TbTiSi (P4/nmm): theory against experiment

### Lattice constant c
| source | value | notes |
|---|---|---|
| GGA-PBEsol | 7.465 Å | calculated |
| expt. | 7.579 Å | powder X-ray diffraction |
| expt. | 7.574 Å | diffraction |

### Volume
| source | value | notes |
|---|---|---|
| GGA-PBEsol | 19.65 Å³/atom | calculated |
| MACE-MPA-0 (machine-learned potential) | 20.22 Å³/atom | calculated |
| r²SCAN | 20.77 Å³/atom | calculated |
| expt. | 20.44 Å³/atom | diffraction |

### Lattice constant a
| source | value | notes |
|---|---|---|
| GGA-PBEsol | 3.974 Å | calculated |
| expt. | 4.038 Å | powder X-ray diffraction |